ordered Ba0.25Sr0.75Ir [Pm] by r²SCAN => volume 28.6 Å³/atom
VMoIr10 [Imm2] by GGA-PBEsol => volume 14.0 Å³/atom
Mg2Al2Se3Te2 [P-3m1] by rVV10 => volume 26.9 Å³/atom
Ni2AuIn [I-4m2] by MACE-MPA-0 (machine-learned potential) => volume 14.8 Å³/atom
Mn4AlFeCo2C8 [C2] by r²SCAN (remark: doubtful) => volume 10.3 Å³/atom
Nb4Ag3 [P6/mmm] by r2SCAN+rVV10 => volume 17.5 Å³/atom
Zr4CoNiPt2 [Pm] by MACE-MPA-0 (machine-learned potential) => volume 18.1 Å³/atom
FePd6Zn5 [C2/m] by GGA-PBEsol => volume 13.7 Å³/atom
L12 ZrPt3 [Pm-3m] by GGA-PBEsol => volume 16.0 Å³/atom; vs lab value: volume = 15.88 Å³/atom (diffraction)
YScTa2Ir4P4 [Pm] by r²SCAN => volume 17.9 Å³/atom
ordered BaScCuTe1.5Se1.5 [Cm] by GGA-PBEsol => volume 26.1 Å³/atom
TiNiPt2Al2 [Pm] by MACE-MPA-0 (machine-learned potential) => volume 14.4 Å³/atom
Ga2Al3N5 [C2/m] by PET-OMat-S (machine-learned potential) => volume 8.9 Å³/atom
Pd4CoNi3Ge4 [I-42m] by r²SCAN => volume 13.5 Å³/atom
Ta4NbV2 [P21/m] by PET-OMat-S (machine-learned potential) => volume 17.0 Å³/atom
ZrTiWTe6 [P312] by vdW-DF3-opt2 => volume 26.9 Å³/atom
Pr2NBi [P4/nmm] by GGA-PBEsol => volume 24.2 Å³/atom
Cs2Mg2Zn6AsP5 [Fmm2] by GGA-PBEsol => volume 21.9 Å³/atom
hafnium ditelluride (HfTe2) [C2/m] by r2SCAN+D3(BJ) => volume 31.0 Å³/atom
HfUN2 [P4/mmm] by HSE => volume 12.6 Å³/atom
ordered Cs0.25Rb0.75SrSb [I4mm] by GGA-PBEsol => volume 44.8 Å³/atom
Ca4In2O [I41/amd] by SevenNet-0 (machine-learned potential) (remark: doubtful: it relaxed to a cell whose proportions differ from the given one's by over 8%) => volume 24.8 Å³/atom
CoIrSb2P2 [Pc] by r²SCAN => volume 17.5 Å³/atom
BaSnS3 [Pm-3m] by r²SCAN => volume 25.7 Å³/atom
La2AgAs [Cmcm] by r²SCAN => volume 30.3 Å³/atom
VPd3 [P63/mmc] by GGA-PBEsol => volume 14.1 Å³/atom; vs lab value: VPd3 (I4/mmm): volume = 14.34 Å³/atom (diffraction)
Ca2BN2F [Pnma] by r²SCAN => volume 13.8 Å³/atom; vs lab value: volume = 13.91 Å³/atom (diffraction)
ordered Al0.5Ga0.5BiV2O8 [P1] by PET-MAD-S 1.6+D3(BJ) (machine-learned potential) => volume 11.3 Å³/atom
Sr5CaSeTe5 [Cm] by GGA-PBEsol => volume 34.3 Å³/atom
ordered BeIn2Si0.5Ge0.5N4 [Amm2] by r2SCAN+D3(BJ) => volume 11.9 Å³/atom
rock-salt SnTe [Fm-3m] by DFT-LDA => volume 30.1 Å³/atom; vs lab value: volume = 31.55 Å³/atom (diffraction)
B1 scandium monoselenide by PET-OMat-S (machine-learned potential) => volume 20.6 Å³/atom; vs lab value: volume = 20.09 Å³/atom (diffraction)